PET-OMat-S (machine-learned potential) predicts that MnPrO2S (P4/mmm) has an elastic constant C44 of 29.54 GPa, a Poisson's ratio (Hill average) of 0.303, a longitudinal speed of sound in a polycrystal of 5.813 km/s, a transverse speed of sound in a polycrystal of 3.089 km/s and an elastic Debye temperature of 415.3 K.
MACE-MPA-0+D3(BJ) (machine-learned potential) predicts that ordered Sn0.5Si0.5O2 (I41md) has an elastic constant C44 of 107.8 GPa, a Poisson's ratio (Hill average) of 0.320, a longitudinal speed of sound in a polycrystal of 7.674 km/s, a transverse speed of sound in a polycrystal of 3.952 km/s and an elastic Debye temperature of 608.9 K.
SevenNet-l3i5 (machine-learned potential) predicts that Nb4BPTe2 (P-3m1) has an elastic constant C44 of 45.12 GPa.
PET-OMat-S (machine-learned potential) predicts that NiCoIrSi6 (I4mm) has an elastic constant C44 of 56.88 GPa, a Poisson's ratio (Hill average) of 0.365, a longitudinal speed of sound in a polycrystal of 5.835 km/s, a transverse speed of sound in a polycrystal of 2.690 km/s and an elastic Debye temperature of 375.6 K.
DFT (PBEsol) gives In2AlSb2As (P3m1) an elastic constant C44 of 21.76 GPa, a Poisson's ratio (Hill average) of 0.294, a Vickers hardness (empirical estimate) of 3.594 GPa, a longitudinal speed of sound in a polycrystal of 3.965 km/s, a transverse speed of sound in a polycrystal of 2.142 km/s and an elastic Debye temperature of 227.4 K.
SevenNet-0 (machine-learned potential) predicts that AlY3N4 (R-3m) (at the lattice parameters of Y3ScN4) has an elastic constant C44 of 68.20 GPa.
PET-MAD-S 1.6 (machine-learned potential) predicts that Zr2Ta3C5 (I4/mmm) has an elastic constant C44 of 114.0 GPa, a Poisson's ratio (Hill average) of 0.232, a longitudinal speed of sound in a polycrystal of 6.331 km/s, a transverse speed of sound in a polycrystal of 3.739 km/s and an elastic Debye temperature of 540.6 K.
MACE-MPA-0 (machine-learned potential) gives AlIn2N3 (I-4m2) an elastic constant C44 of 85.02 GPa, a Poisson's ratio (Hill average) of 0.306, a Vickers hardness (empirical estimate) of 9.204 GPa, a longitudinal speed of sound in a polycrystal of 6.068 km/s, a transverse speed of sound in a polycrystal of 3.208 km/s and an elastic Debye temperature of 443.5 K.
rigid-ion Morse (force field) gives Mg2SnGeO6 (R3) an elastic constant C44 of 57.68 GPa, a Poisson's ratio (Hill average) of 0.294, a longitudinal speed of sound in a polycrystal of 7.186 km/s, a transverse speed of sound in a polycrystal of 3.883 km/s and an elastic Debye temperature of 586.3 K.
PET-OMAD-S (machine-learned potential) predicts that Hf2TiC3 (P-3m1) has an elastic constant C44 of 184.3 GPa.
r2SCAN meta-GGA gives Sc3GaAs4 (P3m1) an elastic constant C44 of 22.32 GPa and a Poisson's ratio (Hill average) of 0.394.
PET-OMAD-S+D3(BJ) (machine-learned potential) gives ordered Hg0.5Zn0.5S0.5Te0.5 (P3m1) an elastic constant C44 of 13.67 GPa, a Poisson's ratio (Hill average) of 0.397, a longitudinal speed of sound in a polycrystal of 3.115 km/s, a transverse speed of sound in a polycrystal of 1.290 km/s and an elastic Debye temperature of 147.9 K.
PET-OMAD-S (machine-learned potential) gives InYN2 (P4/mmm) (at p = 3 GPa) an elastic constant C44 of 95.15 GPa.
PET-MAD-S 1.6 (machine-learned potential) gives Al4C2Si (R3m) (remark: doubtful: it relaxed to a cell whose proportions differ from the given one's by over 8%) an elastic constant C44 of 17.14 GPa.
EAM (force field) gives Al2Cu4Pt (R3m) an elastic constant C44 of 30.55 GPa, a Poisson's ratio (Hill average) of 0.356, a longitudinal speed of sound in a polycrystal of 3.958 km/s, a transverse speed of sound in a polycrystal of 1.872 km/s and an elastic Debye temperature of 263.8 K.
revPBE gives CdLi3 (Fm-3m) an elastic constant C44 of 18.76 GPa and a Poisson's ratio (Hill average) of 0.331.
DFT (PBEsol) predicts that ordered Ga0.5Al0.5Ni (Fm-3m) has an elastic constant C44 of 115.7 GPa and a Poisson's ratio (Hill average) of 0.344.
MACE-MPA-0 (machine-learned potential) predicts that TiSiC2 (R3m) has an elastic constant C44 of 57.38 GPa and a Poisson's ratio (Hill average) of 0.334.
SevenNet-0 (machine-learned potential) predicts that Pb2Cu4Zr3 (P-62m) has an elastic constant C44 of 40.01 GPa, a Poisson's ratio (Hill average) of 0.408, a longitudinal speed of sound in a polycrystal of 3.526 km/s, a transverse speed of sound in a polycrystal of 1.391 km/s and an elastic Debye temperature of 177.3 K.
MACE-MPA-0 (machine-learned potential) predicts that Ni3Co2Fe5 (P4/mmm) has an elastic constant C44 of 99.51 GPa.
In experiments on CdSe (P63mc), the C44 is 13.17 GPa (hexagonal), the Poisson's ratio is 0.37, the longitudinal speed of sound is 3.86 km/s (single crystal, 300 K, piezoelectrically active mode), the transverse speed of sound is 1.59 km/s and the Debye temperature is 181 K. PET-OMat-S (machine-learned potential) predicts that wurtzite cadmium selenide (P63mc) has an elastic constant C44 of 14.03 GPa, a Poisson's ratio (Hill average) of 0.343, a longitudinal speed of sound in a polycrystal of 3.531 km/s, a transverse speed of sound in a polycrystal of 1.726 km/s and an elastic Debye temperature of 186.0 K.
MACE-MPA-0 (machine-learned potential) gives ordered AlAs0.5Sb0.5 (P-4m2) an elastic constant C44 of 38.30 GPa, a Poisson's ratio (Hill average) of 0.297, a Vickers hardness (empirical estimate) of 4.272 GPa, a longitudinal speed of sound in a polycrystal of 4.982 km/s, a transverse speed of sound in a polycrystal of 2.677 km/s and an elastic Debye temperature of 299.0 K.
SevenNet-l3i5 (machine-learned potential) predicts that magnesium metastannate (R32) has an elastic constant C44 of 69.41 GPa, a Poisson's ratio (Hill average) of 0.287, a longitudinal speed of sound in a polycrystal of 6.641 km/s, a transverse speed of sound in a polycrystal of 3.631 km/s and an elastic Debye temperature of 530.9 K.
SevenNet-l3i5 (machine-learned potential) predicts that NbBiLi2O6 (P4/m) has an elastic constant C44 of 43.33 GPa, a Poisson's ratio (Hill average) of 0.269, a longitudinal speed of sound in a polycrystal of 6.066 km/s, a transverse speed of sound in a polycrystal of 3.409 km/s and an elastic Debye temperature of 485.0 K.
PET-OMat-S (machine-learned potential) gives WNb2Ta2P5 (R-3m) an elastic constant C44 of 98.90 GPa, a Poisson's ratio (Hill average) of 0.345, a longitudinal speed of sound in a polycrystal of 5.128 km/s, a transverse speed of sound in a polycrystal of 2.497 km/s and an elastic Debye temperature of 330.0 K.
As measured, unstrained NbAs (Weyl semimetal phase, I41md) has a Debye temperature of 450 K (single crystal, calorimetric, thermal relaxation calorimetry). r2SCAN meta-GGA gives niobium arsenide (I41md) (at the lattice parameters of NbP) an elastic constant C44 of 98.25 GPa, a Poisson's ratio (Hill average) of 0.311, a longitudinal speed of sound in a polycrystal of 6.807 km/s, a transverse speed of sound in a polycrystal of 3.565 km/s and an elastic Debye temperature of 471.7 K.
When HfO2 (phase not stated) is measured, the Poisson's ratio is 0.25 (bulk value). PET-OMat-S (machine-learned potential) predicts that hafnium oxide (P42/nmc) has an elastic constant C44 of 12.70 GPa and a Poisson's ratio (Hill average) of 0.359.
DFT (PBEsol) predicts that AlGaInAs3 (P3m1) has an elastic constant C44 of 26.86 GPa, a Poisson's ratio (Hill average) of 0.280, a Vickers hardness (empirical estimate) of 4.962 GPa, a longitudinal speed of sound in a polycrystal of 4.678 km/s, a transverse speed of sound in a polycrystal of 2.586 km/s and an elastic Debye temperature of 295.1 K.
SevenNet-l3i5 (machine-learned potential) predicts that ordered TiS1.5Te0.5 (R-3m) has an elastic constant C44 of 24.67 GPa, a Poisson's ratio (Hill average) of 0.311, a longitudinal speed of sound in a polycrystal of 4.173 km/s, a transverse speed of sound in a polycrystal of 2.186 km/s and an elastic Debye temperature of 261.2 K.
PET-OMat-S (machine-learned potential) gives Ag2Co3Ce (P6/mmm) an elastic constant C44 of 37.62 GPa.
PET-OMat-S (machine-learned potential) gives VMoC2 (R-3m) an elastic constant C44 of 203.0 GPa, a Poisson's ratio (Hill average) of 0.237, a longitudinal speed of sound in a polycrystal of 8.539 km/s, a transverse speed of sound in a polycrystal of 5.013 km/s and an elastic Debye temperature of 775.5 K.
Experiment gives NiCoFeMn (Fm-3m) a Poisson's ratio of 0.22 (polycrystal). PET-OMat-S (machine-learned potential) gives NiCoFeMn (P4mm) an elastic constant C44 of 143.6 GPa, a Poisson's ratio (Hill average) of 0.062, a longitudinal speed of sound in a polycrystal of 4.919 km/s, a transverse speed of sound in a polycrystal of 3.362 km/s and an elastic Debye temperature of 492.8 K.